With r2SCAN+rVV10, we obtain for orthorhombic indium(III) arsenide (space group No. 55) a ρ of 5.48 g/cm^3, a decomposition energy (negative if stable) of 45 meV atom⁻¹ and an atomization energy per atom of 3.17 eV/atom. As measured, InAs (sphalerite, F-43m) has a density of 5.66 g/cm³. As measured, InAs (zinc blende, F-43m) has a cohesive energy of 549 kJ/mol.
With r2SCAN+rVV10, we obtain for trigonal NiS6Ta2 (space group No. 164) (remark: the magnetic order is undecided) a maximum local moment m_max of 0.29 μB, a magnetisation μ0M of 0.09 T, an unsigned degree of spin polarisation at EF of 54 % and a FM stabilisation energy against the most favourable competing order of 0.0 meV per magnetic atom.
Calculations on a (211) slab of tetragonal C13PSi12 (space group No. 82) with DFT-r2SCAN yield a γ_surf of 3.47 J m-2.
With strained cells' levels (r2SCAN, without spin-orbit coupling), we obtain for triclinic CaMo2O4 (space group No. 2) (temperature: 900, bands: hse06, carriers: electrons, doping: 19) an electron deformation potential of 1.7 eV.
Calculations on rhombohedral bismuth orthoborate (space group No. 167) with DFT-HSE06 yield a volume of 13.0 Å3/atom. In experiments on BiBO3 (P21/c), the volume is 13.07 Å³/atom (diffraction).
Calculations on tetragonal Ag2MgSnTe4 (space group No. 82) (temperature: 300, bands: hse06, carriers: holes, doping: 19) with perturbation theory (r2SCAN) yield an AMSET input high-frequency relative permittivity of 9.4.
With DFT-r2SCAN, we obtain for the (11-2) surface of Cu2Hg3Ga2S2Cl6 (space group C2/c) a γ_surf of 0.14 J m-2.
Calculations on monoclinic lithium tetrafluoroaluminate (space group No. 14) with r2SCAN+rVV10 yield a formation enthalpy of -3.69 eV/atom.
With DFT-r2SCAN, we obtain for monoclinic AlBeF5 (space group No. 15) a clamped-ion permittivity ε∞ computed with the r2SCAN functional of 1.88.
With DFT-r2SCAN, we obtain for orthorhombic CaNi2O4 (space group No. 62) a maximum local moment m_max of 1.05 μB, a magnetisation μ0M of 0.34 T, an unsigned degree of spin polarisation at EF of 100 % and a FM stabilisation energy against the most favourable competing order of 15 meV per magnetic atom.
Calculations on orthorhombic N3NiSc4 (space group No. 63) with phonons alone in r2SCAN, at 300 K yield a conduction-electron mean free path at 300 K calculated with r2SCAN plus any correction for spin-orbit interaction of 13.1 nm and a resistivity due to phonon scattering at 300 K, calculated with the r2SCAN functional and any correction for spin-orbit interaction of 25.44 μΩ·cm.
Calculations on Na6BeO4 (space group P63mc) with DFT-r2SCAN yield a total magnetic moment per atom of 0.00 Bohr magnetons per atom.
Calculations on Tl2CdTe2 (space group Ibam) with r2SCANh yield a total magnetic moment per atom of 0.00 Bohr magnetons per atom.
With r2SCAN, quasi-harmonic to first order, we obtain for ZnBeO2 (space group I-42d) a mean linear thermal expansion coefficient at 300 K from r2SCAN of 5.4 ppm/°C, a r2SCAN average linear TEC in the range 300–1000 K of 7.8 ppm/°C, an average Grüneisen parameter at 300 K (r2SCAN) of 0.92 and a constant-volume thermal pressure coefficient at 300 K from the r2SCAN functional of 2.82 MPa/K.
Calculations on tetragonal Cu3Mn3O8 (space group No. 96) with r2SCAN+U yield a volume of 10.2 Å3/atom.
With DFT-r2SCAN, we obtain for L12 Ni3Pt a formation enthalpy of -0.09 eV/atom.